Calculations on tetragonal In4AsP3 (I-42m, No. 121) (temperature: 300) with Boltzmann equation in r2SCAN+rVV10 yield a mean lattice thermal conductivity in r2SCAN with dispersion forces at 300 K of 39.0 W/(m K), a lattice thermal conductivity in its worst direction at 300 K by the Boltzmann equation in r2SCAN of 37.11 W/(m K), a ratio of the best direction's lattice thermal conductivity to the worst's at 300 K by the Boltzmann equation in r2SCAN of 1.08, a mean width of the phonons, as a share of their frequency, at 300 K by the Boltzmann equation in r2SCAN of 0.60 % and a share of the lattice thermal conductivity that is tunnelling between modes at 300 K by the Boltzmann equation in r2SCAN of 0.00 %.
With Boltzmann equation in r2SCAN+rVV10, we obtain for orthorhombic ScAsS (Pnma, No. 62) (temperature: 300) (remark: without scattering by electrons) a mean lattice thermal conductivity in r2SCAN with dispersion forces at 300 K of 9.83 W/(m K), a lattice thermal conductivity in its worst direction at 300 K by the Boltzmann equation in r2SCAN of 3.49 W/(m K) and a ratio of the best direction's lattice thermal conductivity to the worst's at 300 K by the Boltzmann equation in r2SCAN of 3.83.
With Boltzmann equation in r2SCAN+rVV10, we obtain for tetragonal InKTe2 (I4/mcm, No. 140) (temperature: 300) a mean lattice thermal conductivity in r2SCAN with dispersion forces at 300 K of 1.76 W/(m K), a lattice thermal conductivity in its worst direction at 300 K by the Boltzmann equation in r2SCAN of 1.10 W/(m K), a ratio of the best direction's lattice thermal conductivity to the worst's at 300 K by the Boltzmann equation in r2SCAN of 2.78, a mean width of the phonons, as a share of their frequency, at 300 K by the Boltzmann equation in r2SCAN of 2.40 % and a share of the lattice thermal conductivity that is tunnelling between modes at 300 K by the Boltzmann equation in r2SCAN of 3.40 %.
Calculations on orthorhombic CuPS (Pnma, No. 62) with Boltzmann equation in r2SCAN+rVV10 (remark: without scattering by electrons) yield a mean lattice thermal conductivity in r2SCAN with dispersion forces at 300 K of 11.13 W/(m K).
With Boltzmann equation in r2SCAN+rVV10, we obtain for orthorhombic AlMg2AgS4 (Pmn2_1, No. 31) (temperature: 300) a mean lattice thermal conductivity in r2SCAN with dispersion forces at 300 K of 2.8 W/(m K), a lattice thermal conductivity in its worst direction at 300 K by the Boltzmann equation in r2SCAN of 2.63 W/(m K), a ratio of the best direction's lattice thermal conductivity to the worst's at 300 K by the Boltzmann equation in r2SCAN of 1.07, a mean width of the phonons, as a share of their frequency, at 300 K by the Boltzmann equation in r2SCAN of 2.25 % and a share of the lattice thermal conductivity that is tunnelling between modes at 300 K by the Boltzmann equation in r2SCAN of 7.12 %.
As measured, CuInTe2 (I-42d) has a thermal conductivity of 4.9 W/(m K) (chalcopyrite, 300 K). Calculations on CuInTe2 (I-42d) (temperature: 300) with Boltzmann equation in r2SCAN+rVV10 yield a mean lattice thermal conductivity in r2SCAN with dispersion forces at 300 K of 8.17 W/(m K), a lattice thermal conductivity in its worst direction at 300 K by the Boltzmann equation in r2SCAN of 8.08 W/(m K), a ratio of the best direction's lattice thermal conductivity to the worst's at 300 K by the Boltzmann equation in r2SCAN of 1.02, a mean width of the phonons, as a share of their frequency, at 300 K by the Boltzmann equation in r2SCAN of 1.40 % and a share of the lattice thermal conductivity that is tunnelling between modes at 300 K by the Boltzmann equation in r2SCAN of 2.00 %.
Calculations on tetragonal HgMgTe2 (I-42d, No. 122) (temperature: 300) with Boltzmann equation in r2SCAN+rVV10 yield a mean lattice thermal conductivity in r2SCAN with dispersion forces at 300 K of 0.715 W/(m K), a lattice thermal conductivity in its worst direction at 300 K by the Boltzmann equation in r2SCAN of 0.71 W/(m K), a ratio of the best direction's lattice thermal conductivity to the worst's at 300 K by the Boltzmann equation in r2SCAN of 1.03, a mean width of the phonons, as a share of their frequency, at 300 K by the Boltzmann equation in r2SCAN of 4.95 % and a share of the lattice thermal conductivity that is tunnelling between modes at 300 K by the Boltzmann equation in r2SCAN of 12.04 %.
Calculations on orthorhombic Cd2MgSe3 (Cmc2_1, No. 36) (temperature: 300) with Boltzmann equation in r2SCAN+rVV10 yield a mean lattice thermal conductivity in r2SCAN with dispersion forces at 300 K of 3.75 W/(m K), a lattice thermal conductivity in its worst direction at 300 K by the Boltzmann equation in r2SCAN of 3.51 W/(m K), a ratio of the best direction's lattice thermal conductivity to the worst's at 300 K by the Boltzmann equation in r2SCAN of 1.18, a mean width of the phonons, as a share of their frequency, at 300 K by the Boltzmann equation in r2SCAN of 1.67 % and a share of the lattice thermal conductivity that is tunnelling between modes at 300 K by the Boltzmann equation in r2SCAN of 2.53 %.
Calculations on orthorhombic HgMg2Te3 (Imm2, No. 44) (temperature: 300) with Boltzmann equation in r2SCAN+rVV10 yield a mean lattice thermal conductivity in r2SCAN with dispersion forces at 300 K of 1.7 W/(m K), a lattice thermal conductivity in its worst direction at 300 K by the Boltzmann equation in r2SCAN of 1.43 W/(m K), a ratio of the best direction's lattice thermal conductivity to the worst's at 300 K by the Boltzmann equation in r2SCAN of 1.41, a mean width of the phonons, as a share of their frequency, at 300 K by the Boltzmann equation in r2SCAN of 3.00 % and a share of the lattice thermal conductivity that is tunnelling between modes at 300 K by the Boltzmann equation in r2SCAN of 4.00 %.
As measured, GeTe (R3m) has a thermal conductivity of 8 W/(m K) (300 K). With Boltzmann equation in r2SCAN+D4, we obtain for orthorhombic GeTe (Cmcm, No. 63) (remark: without scattering by electrons) a mean lattice thermal conductivity in r2SCAN with dispersion forces at 300 K of 4.2 W/(m K), a lattice thermal conductivity in its worst direction at 300 K by the Boltzmann equation in r2SCAN of 0.77 W/(m K) and a ratio of the best direction's lattice thermal conductivity to the worst's at 300 K by the Boltzmann equation in r2SCAN of 7.88.
Calculations on trigonal In2Bi2Se5 (P-3m1, No. 164) (temperature: 300) with Boltzmann equation in r2SCAN+rVV10 yield a mean lattice thermal conductivity in r2SCAN with dispersion forces at 300 K of 3.05 W/(m K), a lattice thermal conductivity in its worst direction at 300 K by the Boltzmann equation in r2SCAN of 0.48 W/(m K), a ratio of the best direction's lattice thermal conductivity to the worst's at 300 K by the Boltzmann equation in r2SCAN of 8.92, a mean width of the phonons, as a share of their frequency, at 300 K by the Boltzmann equation in r2SCAN of 2.26 % and a share of the lattice thermal conductivity that is tunnelling between modes at 300 K by the Boltzmann equation in r2SCAN of 3.40 %.
Calculations on tetragonal MgAg2SiTe4 (I-4, No. 82) (temperature: 300) with Boltzmann equation in r2SCAN+rVV10 yield a mean lattice thermal conductivity in r2SCAN with dispersion forces at 300 K of 0.826 W/(m K), a lattice thermal conductivity in its worst direction at 300 K by the Boltzmann equation in r2SCAN of 0.76 W/(m K), a ratio of the best direction's lattice thermal conductivity to the worst's at 300 K by the Boltzmann equation in r2SCAN of 1.12, a mean width of the phonons, as a share of their frequency, at 300 K by the Boltzmann equation in r2SCAN of 4.10 % and a share of the lattice thermal conductivity that is tunnelling between modes at 300 K by the Boltzmann equation in r2SCAN of 11.10 %.
With Boltzmann equation in r2SCAN+rVV10, we obtain for tetragonal GaZnAgTe3 (I-42d, No. 122) (temperature: 300) a mean lattice thermal conductivity in r2SCAN with dispersion forces at 300 K of 2.3 W/(m K), a lattice thermal conductivity in its worst direction at 300 K by the Boltzmann equation in r2SCAN of 1.98 W/(m K), a ratio of the best direction's lattice thermal conductivity to the worst's at 300 K by the Boltzmann equation in r2SCAN of 1.23 and a mean width of the phonons, as a share of their frequency, at 300 K by the Boltzmann equation in r2SCAN of 2.10 %.
When ZnTe (F-43m) is measured, the thermal conductivity is 18 W/(m K) (300 K). Calculations on cubic ZnTe (F-43m, No. 216) (temperature: 300) with Boltzmann equation in r2SCAN+rVV10 yield a mean lattice thermal conductivity in r2SCAN with dispersion forces at 300 K of 20.56 W/(m K), a lattice thermal conductivity in its worst direction at 300 K by the Boltzmann equation in r2SCAN of 20.56 W/(m K), a ratio of the best direction's lattice thermal conductivity to the worst's at 300 K by the Boltzmann equation in r2SCAN of 1.00, a mean width of the phonons, as a share of their frequency, at 300 K by the Boltzmann equation in r2SCAN of 1.10 % and a share of the lattice thermal conductivity that is tunnelling between modes at 300 K by the Boltzmann equation in r2SCAN of 1.00 %.
Calculations on GaAl2P3 (P3m1) (temperature: 300) with Boltzmann equation in r2SCAN+rVV10 yield a mean lattice thermal conductivity in r2SCAN with dispersion forces at 300 K of 52.0 W/(m K), a lattice thermal conductivity in its worst direction at 300 K by the Boltzmann equation in r2SCAN of 37.64 W/(m K), a ratio of the best direction's lattice thermal conductivity to the worst's at 300 K by the Boltzmann equation in r2SCAN of 1.57, a mean width of the phonons, as a share of their frequency, at 300 K by the Boltzmann equation in r2SCAN of 0.45 % and a share of the lattice thermal conductivity that is tunnelling between modes at 300 K by the Boltzmann equation in r2SCAN of 0.30 %.
With Boltzmann equation in r2SCAN+rVV10, we obtain for tetragonal AlHg2CuTe4 (I-4, No. 82) (temperature: 300) a mean lattice thermal conductivity in r2SCAN with dispersion forces at 300 K of 1.18 W/(m K), a lattice thermal conductivity in its worst direction at 300 K by the Boltzmann equation in r2SCAN of 1.14 W/(m K), a ratio of the best direction's lattice thermal conductivity to the worst's at 300 K by the Boltzmann equation in r2SCAN of 1.10, a mean width of the phonons, as a share of their frequency, at 300 K by the Boltzmann equation in r2SCAN of 4.20 % and a share of the lattice thermal conductivity that is tunnelling between modes at 300 K by the Boltzmann equation in r2SCAN of 5.82 %.